HfNi2Si2 (I4/mmm) (+3% biaxial strain in the (100) plane) was studied in RPBE, where its DOS within ~0.2 eV of E_F equals 0.569 states/eV per atom.
Within PBEsol, SiGe₇ (P3m1) is found to have a softest optical mode frequency at q = 0 (negative if unstable) of 48.38 1/cm.
IrCo6 (Cmcm) was studied in PBEsol, where its DOS within ~0.4 eV of E_F equals 1.324 states/eV per atom, its spin polarisation in the vicinity of the Fermi level equals -40.63 % and its largest local magnetic moment (spin contribution) equals 1.735 μ_B.
Within TPSS, GaIn₃O₆ (R3) (shear strain of +3.38% between the [0001] and [11-20] directions) is found to have a calculated bandgap energy of 1.20 eV.
ZnMgFeH6 (F-43m) was studied in MACE-MPA-0+D3(BJ) (machine-learned potential) (remark: without LO-TO splitting), where its maximum zone-center phonon frequency (no LO-TO splitting) equals 1930 1/cm.
SrPbGe₂O₆ (P4/mmm) was studied in SevenNet-0 (machine-learned potential), where its bulk modulus B_0 equals 156 GPa.
Within PET-OMat-S (machine-learned potential), Ga₂Cu₂SSe₃ (C2) (remark: without LO-TO splitting) is found to have a maximum zone-center phonon frequency (no LO-TO splitting) of 304 1/cm.
Within r2SCAN+rVV10, ZrTiO₄ (zirconium titanate) (I-4m2) (-1.2% uniaxial deformation along [110]) is found to have a calculated bandgap energy of 2.67 eV. As measured, unstrained ZrTiO4 (alloy, Pbcn) has a band gap of 3.65 eV (diffuse reflectance at room temperature).
VTaN₂ (Pmm2) was studied in PET-MAD-S 1.6 (machine-learned potential), where its average volume per atom equals 9.8 A^3/atom.
ZnMg (P-6m2) was studied in PBE+D4 (remark: without LO-TO splitting), where its maximum zone-center phonon frequency (no LO-TO splitting) equals 258 1/cm.
Within PBE, Co₂Fe₂N (P4/mmm) ((001)-plane biaxial strain: -0.8%) is found to have a total magnetic moment per atom of 1.58 μ_B/atom.
Within PET-OMAD-S (machine-learned potential), InAlPSb (P3m1) (+2.25% biaxial strain in the (11-20) plane) is found to have an E_strain of 8.989 meV/atom and a mean in-plane stress σ_∥ (positive = tensile) of 2.352 GPa.